Computed values

When P incorporated on the O sublattice in lanthanum tin oxide La3SnO2 (space group I4/mmm) (1-in-10 replacement) is calculated with DFT (r2SCAN), the cell parameter a is 4.881 Å, the lattice parameter c is 12.48 Å, the ⟨d⟩ from the doped site to its 5 NNs is 2.721 Å and the per-atom volume change ΔV/V_0 is 4.333 %. When the calcium palladium nickel arsenide Ca2PdNi3As4 (space group P-4m2) is calculated with DFT (r2SCAN), the cell parameter a is 4.176 Å and the lattice parameter c is 9.652 Å. We ran r2SCAN+D3(BJ) on B incorporated on the Te sublattice (3-fold site) in indium telluride In3Te4 (space group R-3m) (1-in-16 replacement) and found that its cell parameter a is 4.260 Å, its lattice parameter c is 40.91 Å, its ⟨d⟩ from the doped site to its 3 NNs is 2.274 Å and its per-atom volume change ΔV/V_0 is -0.969 %. When the hafnium platinum silicide HfPtSi (space group Pnma) is calculated with DFT (r2SCAN), the cell parameter a is 6.565 Å, the cell length b is 3.887 Å and the lattice parameter c is 7.524 Å. When HfPtSi (Pnma) is measured, a = 6.544, b = 3.88, c = 7.5 Å (X-ray diffraction, on the paper's own axes). When the magnesium copper gallium selenide Mg2CuGaSe4 (space group I-42m) is calculated with DFT (r2SCAN), the cell parameter a is 5.778 Å and the lattice parameter c is 11.51 Å. When As incorporated on the Ge sublattice (next to 1 Ga and 2 Ge) in calcium gallium germanide Ca3Ga2Ge4 (space group C2/m) (1-in-12 replacement) is calculated with DFT (r2SCAN), the cell parameter a is 12.04 Å, the cell length b is 4.067 Å, the lattice parameter c is 8.781 Å, the ⟨d⟩ from the doped site to its 3 NNs is 2.670 Å and the per-atom volume change ΔV/V_0 is 0.439 %. We ran hybrid DFT (HSE06) on Fe incorporated on the Al sublattice (5-fold site) in andalusite (Al2SiO5) (1-in-16 replacement) and found that its cell parameter a is 7.823 Å, its cell length b is 7.917 Å, its lattice parameter c is 5.569 Å, its ⟨d⟩ from the doped site to its 5 NNs is 1.922 Å and its per-atom volume change ΔV/V_0 is 0.909 %. We ran DFT (r2SCAN) on the sodium nickel oxide NaNiO2 (space group Pmmn) and found that its cell parameter a is 2.789 Å, its cell length b is 4.478 Å, its lattice parameter c is 6.236 Å, its D_calc is 4.847 g/cm3, its mean nearest-neighbour distance is 1.971 Å and its minimum interatomic distance is 1.868 Å. Experiment gives NaNiO2 (monoclinic low-temperature form, C2/m) a density of 4.72 g/cm³. We ran DFT (r2SCAN) on the gold tin arsenide AuSnAs (space group C2) and found that its cell parameter a is 7.836 Å, its cell length b is 6.534 Å, its lattice parameter c is 6.646 Å, its D_calc is 8.578 g/cm3, its mean nearest-neighbour distance is 2.554 Å and its angle β between the conventional lattice vectors a and c is 117.3 degrees. We ran hybrid DFT (HSE06) on Sr2SiS4 (space group Ama2) and found that its cell parameter a is 9.798 Å, its cell length b is 10.23 Å and its lattice parameter c is 7.107 Å. When Li substituting for Na in CsNa2H3 (space group Immm) (1 in 18) is calculated with DFT (r2SCAN), the cell parameter a is 4.222 Å, the cell length b is 4.684 Å, the lattice parameter c is 11.69 Å, the ⟨d⟩ from the doped site to its 5 NNs is 2.171 Å and the per-atom volume change ΔV/V_0 is -1.567 %. We ran DFT (r2SCAN) on O substituting for S in Cu3NbS2Te2 (space group Cmm2) (1 in 8) and found that its cell parameter a is 7.927 Å, its cell length b is 8.298 Å, its lattice parameter c is 5.716 Å, its ⟨d⟩ from the doped site to its 4 NNs is 2.325 Å and its per-atom volume change ΔV/V_0 is 0.089 %. When Fe incorporated on the vanadium sublattice in B2 VRu (6.25% Fe doping) is calculated with DFT (r2SCAN), the cell parameter a is 2.992 Å, the ⟨d⟩ from the doped site to its 8 NNs is 2.635 Å and the per-atom volume change ΔV/V_0 is 0.616 %. When S substituting for O (4-fold site) in Ca2PtO4 (space group Cmmm) (1 in 16) is calculated with hybrid DFT (HSE06), the cell parameter a is 6.718 Å, the cell length b is 9.471 Å, the lattice parameter c is 3.234 Å, the ⟨d⟩ from the doped site to its 2 NNs is 2.332 Å and the per-atom volume change ΔV/V_0 is 2.337 %. We ran hybrid DFT (HSE06) on P incorporated on the N sublattice in Na5MoNO4 (space group Cmcm) (1-in-4 replacement) and found that its cell parameter a is 9.856 Å, its cell length b is 5.917 Å, its lattice parameter c is 10.61 Å, its mean dopant–nearest-neighbour distance is 2.207 Å and its per-atom volume change ΔV/V_0 is 2.464 %. We ran DFT (r2SCAN) on AuCu2Zn (space group P4/mmm) and found that its cell parameter a is 3.799 Å and its lattice parameter c is 3.750 Å.